Na3Li(SO4)2·6H2O (R3c)
functional: vdW-DF-cx
lattice parameter a: 8.455 angstrom
cell length c: 30.436 angstrom
experimental value: a = 8.44, c = 30.19 Å

L12 PbPd3
functional: BLYP
lattice parameter a: 4.212 angstrom
experimental value: a = 4.01 Å (L1_2 (AuCu3 type))

monoclinic bismuth manganite (C2/c)
functional: vdW-DF3-opt2
remark: without LO-TO splitting
highest optical phonon frequency at Γ: 523 cm-1
experimental value: highest zone-centre phonon 628 cm⁻¹ (monoclinic distorted perovskite, single crystal, 10 K, infrared reflectivity)

ZnTe (F-43m)
functional: revPBE+D3
polycrystalline shear modulus G: 22.4 GPa
aggregate Young's modulus: 58.6 GPa
Poisson's ratio (polycrystalline average): 0.307
single-crystal elastic constant C11: 69.1 GPa
single-crystal elastic constant C12: 41.4 GPa
single-crystal elastic constant C13: 41.4 GPa
experimental value: shear modulus 23.5 GPa, Young's modulus 61.1 GPa, Poisson's ratio 0.3 (isotropic average of measured elastic constants), C11 71.3 GPa (300 K), C12 40.78 GPa (cubic, single crystal, 298 K, constant E)

rhombohedral samarium
functional: revTPSS
mean atomic volume: 32 Å³/atom
experimental value: volume 33.12 Å³/atom (diffraction)

Pb4V2O4(Se2O5)(SeO3)4 (Fdd2)
functional: PBE+D3
remark: D3 may have made this false
heat of formation: -1.3 eV per atom

lutetium cobalt boride (LuCo3B2) (P6/mmm)
functional: r²SCANh
spin moment at the Co site: 1.16 Bohr magnetons

zinc-blende HgSe (F-43m)
functional: DFT-HSE06
polycrystalline shear modulus G: 16.3 GPa
aggregate Young's modulus: 44.1 GPa
Poisson's ratio (polycrystalline average): 0.355
single-crystal elastic constant C11: 62.6 GPa
single-crystal elastic constant C12: 44.7 GPa
single-crystal elastic constant C13: 44.7 GPa
experimental value: shear modulus 14.8 GPa (isotropic average of measured elastic constants), Poisson's ratio 0.361 (isotropic average of measured elastic constants), C11 61 GPa (300 K), C12 44 GPa (cubic)

yttrium orthoaluminate (Pnma)
functional: DFT-r2SCAN
heat of formation: -3.6 eV per atom
experimental value: formation enthalpy -1813.4 kJ/mol (perovskite, 298 K)

cadmium tin phosphide chalcopyrite, using the r2SCAN-rVV10 relaxed structure
functional: DFT-PBEsol
remark: on the structure from r²SCAN+rVV10, of the electrons alone, at long wavelengths
refractive index n: 3.63
birefringence δ: 0.0876
experimental value: refractive index 3.1 (chalcopyrite, at 1600 nm)

cubic Hf3N4 (I-43d)
functional: optB86b-vdW
heat of formation: -1.8 eV per atom

aeschynite-type calcium metatantalate
functional: HSE06+D3
lattice parameter a: 11.008 angstrom
b: 7.453 angstrom
cell length c: 5.317 angstrom
experimental value: a = 11.068, b = 7.505, c = 5.378 Å (diffraction, on the paper's own axes)

α-tin(II) selenide
functional: DFT (LDA)
compression modulus: 41 GPa
experimental value: bulk modulus 39.8 GPa (GeS-type orthorhombic (Phase I), powder, 300 K, EOS fit to synchrotron XRD P-V data)

aluminum triiodide (P2_1/c)
functional: r²SCAN+D3
mean atomic volume: 42 Å³/atom
experimental value: volume 41.17 Å³/atom (diffraction)

cubic magnesium silicide
functional: DFT-r2SCAN
clamped-ion dielectric permittivity ε(∞): 12.8
experimental value: electronic permittivity 13.3 (300 K, quoted from Madelung's handbook)

δ-yttrium sesquisulfide
functional: MS2
heat of formation: -2.3 eV per atom
experimental value: formation enthalpy -1180 kJ/mol (298 K)

BBi3O9Te (P6_3), structure relaxed at the r²SCAN level
functional: CAM-B3LYP
calculated minimum direct band gap: 7.02 eV

layered LiVO2 (R-3m)
functional: PBE0
lattice parameter a: 2.917 angstrom
cell length c: 14.513 angstrom
experimental value: a = 2.841, c = 14.75 Å (layered)

Ni3Sn-type lanthanum trialuminide (P6_3/mmc)
functional: revPBE
mean atomic volume: 23 Å³/atom

B6O (R-3m)
functional: LAK
heat of formation: -0.7 eV per atom

rock-salt potassium bromide (Fm-3m), using the r2SCAN-rVV10 relaxed structure
functional: an optimally tuned hybrid with spin-orbit coupling
calculated energy band gap: 7.8 eV
experimental value: band gap 7.4 eV

oldhamite (calcium sulphide)
functional: AM05
mean atomic volume: 23 Å³/atom
experimental value: volume 23.03 Å³/atom (diffraction)

α-arsenic(III) telluride
functional: PBE0
polycrystalline shear modulus G: 12.5 GPa
aggregate Young's modulus: 29.4 GPa
Poisson's ratio (polycrystalline average): 0.179
single-crystal elastic constant C11: 16.8 GPa
single-crystal elastic constant C12: 3.8 GPa
single-crystal elastic constant C13: 2.0 GPa

marcasite-type osmium diphosphide
functional: RPBE
lattice parameter a: 5.147 angstrom
b: 5.956 angstrom
cell length c: 2.962 angstrom
experimental value: a = 5.084, b = 5.874, c = 2.904 Å (single crystal, 120 K, single-crystal X-ray diffraction, on the paper's own axes)

nickel(II) carbonate (R-3c)
functional: DFT (LDA)
remark: in its own antiferromagnetic order
magnetization M: 0.0 Bohr magnetons per atom

barium ytterbium copper oxide (BaYb2CuO5) (Pnma)
functional: r²SCAN+rVV10
atomization energy per atom: 5.63 eV per atom

NaP2S6Sm (P2_1/c)
functional: BLYP
mean atomic volume: 25 Å³/atom
experimental value: volume 21.80 Å³/atom (diffraction)

brucite Mg(OH)2 (P-3m1)
functional: DFT-PBE
remark: the highest polar mode's
zone-center transverse-optic mode frequency ωTO: 3734 cm-1

β-silicon carbide
functional: PBE0
calculated energy band gap: 2.9 eV
experimental value: band gap 2.2 eV (3C, 298 K)

rock-salt rubidium fluoride (Fm-3m)
functional: DFT-PBE
top Γ-point phonon frequency ν_max with the long-range dipole-dipole (LO-TO) correction: 252 cm-1
Γ-point LO phonon wavenumber: 252 cm-1
experimental value: zone-centre LO phonon 286 cm⁻¹ (NaCl structure, 80 K, inelastic neutron scattering)

monoclinic nickel(II) tungstate
functional: PBE+U
remark: the highest polar mode's
zone-center transverse-optic mode frequency ωTO: 826 cm-1

stannite CZTSe
functional: vdW-DF-cx
heat of formation: -0.3 eV per atom
experimental value: Cu2ZnSnSe4 (I-4): formation enthalpy -391.91 kJ/mol (298 K, calorimetry from elements)